Computed values

DFT (PBEsol) predicts that orthorhombic Ti2MoWAg6Al6 [Fmmm] (uniaxial strain ∥ [010]: -2.4%) has a length of lattice vector a of 7.991 angstrom, a lattice parameter b of 8.014 angstrom, a c lattice constant of 15.78 angstrom, a density of 7.786 g cm⁻³, an avg. NN distance rNN of 2.754 angstrom and a minimum first-shell coordination distance d_min of Al of 2.721 angstrom. DFT (PBEsol) predicts that tetragonal CuIn3Sb2Te2 [P-4m2] has an E_form of -0.1 eV atom⁻¹. DFT (r2SCAN) gives Mo12IrPt3 [Fm-3] a density of electronic states g(E) within roughly 0.4 eV on either side of the Fermi level of 1.004 states/eV per atom. B3LYP gives trigonal HfSn2S2Se4 [P3m1] a computed smallest direct gap of 2.069 eV. MACE-MPA-0 (machine-learned potential) predicts that Na2FeSnSe4 [I-4] (remark: not the ground state) has a single-crystal elastic constant C44 of 11.21 GPa, a highest Γ-point phonon frequency of the simulation cell of 211.8 cm^-1, a ν (Hill average) of 0.395, a polycrystalline longitudinal elastic wave velocity vl of 2.811 km s⁻¹, an isotropic aggregate VS of 1.172 km s⁻¹ and a Debye temperature from elastic constants of 128.8 K. r2SCAN+rVV10 predicts that hexagonal Ru7Al [P-6m2] has a computed VBM–CBM gap of 0.0 eV. DFT-LDA gives LaPd4Zn [P-6m2] (remark: doubtful: it includes the strain energy of another functional's geometry) an E − E(Cmmm) of 68.83 meV atom⁻¹. optB88-vdW gives monoclinic Cu2WSe5 [C2/m] (remark: doubtful: it includes the strain energy of another functional's geometry) an E_form of 0.0 eV atom⁻¹. DFT-LDA predicts that rhombohedral AlGa3Sb2As2 [R3m] has an E_form of -0.2 eV atom⁻¹. hybrid DFT (HSE06) gives trigonal Ag3AlGa2S6 [P31c] a median optical transition energy of 6.310 eV and a total energy minus that of the P31m configuration in which 67% of pairs are unlike of -0.076 meV atom⁻¹. PBEsol0 gives orthorhombic OsSbP [Pmn2_1] a computed VBM–CBM gap of 1.7 eV. As measured, unstrained Mn3Ge (hexagonal, breathing kagome, P63/mmc) has an ordered moment of 2.2 μB (for Mn, 10 K, polarized neutron diffraction). DFT (r2SCAN) gives cubic Mn3Ge [Pm-3m] (uniaxial strain ∥ [001]: +1.5%) a density of electronic states g(E) within roughly 0.2 eV on either side of the Fermi level of 0.608 states/eV per atom, a Fermi velocity averaged over the Fermi surface of 2.766 10⁵ m/s, a spin polarization around the Fermi energy of -39.22 % and a maximum local spin moment of 3.103 Bohr magnetons. GW (G₀W₀@r2SCAN) gives trigonal Mg2CdZnS4 [P3m1] (biaxially strained by +2.4% in the (0001) plane) a computed VBM–CBM gap of 3.3 eV. DFT (PBEsol) gives orthorhombic MgZnHg2SeTe3 [Pmm2] an average volume per atom of 31 Å3/atom. TASK gives monoclinic ordered Mg0.5Cd0.5Cl [C2/m] a computed smallest direct gap of 1.684 eV. HSE06+D3(BJ) gives NbMo3Se6Te2 [P3m1] (+1.6% biaxial strain in the (0001) plane, other dimensions held) (remark: doubtful: the average over energy may be far from the value at the Fermi level itself, and can even change the other way) a density of electronic states g(E) within roughly 0.4 eV on either side of the Fermi level of 0.192 states/eV per atom.